DFT results

crystal, space group, system, functional, V/N [A^3/atom], lab value
Al3N2As, R32, -, rVV10, 20, -
MnFe3Co3, Fmm2, +1.2% uniaxial strain along [010], MACE-MPA-0 (machine-learned potential), 12, -
Ga6AlN3Sb4, Imm2, -, DFT (r2SCAN), 20, -
BeHg4Se3Te2, Imm2, -, DFT (r2SCAN), 29, -
YPdGeSi, Cmcm, -, DFT (r2SCAN), 19, -
TaNbAl6, Amm2, -, PET-OMAD-S (machine-learned potential), 16, -
La8Al2Sb2SeS3, C2/m, -, DFT (r2SCAN), 30, -
Ni2ZnSi2, C2/m, -, hybrid DFT (HSE06), 14, -
In3BiTe4, I4/mmm, -, DFT (r2SCAN), 32, -
KTi2F7, Cmmm, -, DFT (r2SCAN), 13, -
Pd8Ag3, C2/m, -, DFT (r2SCAN), 16, -
Ti7Bi, I4/mmm, -1.5% (110) biaxial strain, DFT (r2SCAN), 18, -
SrCuInS3, Cmcm, -0.5% strain applied along the [001] axis, MACE-MPA-0+D3(BJ) (machine-learned potential), 20, -
Sr2CuNiO3Se, P4/nmm, -, SOGGA, 15, -
Ni3Se4, R-3m, -, r2SCAN+rVV10, 17, Ni3Se4 (C2/m): volume = 16.79 Å³/atom (diffraction)
KLiTlAs, R3m, -, DFT (PBEsol), 28, -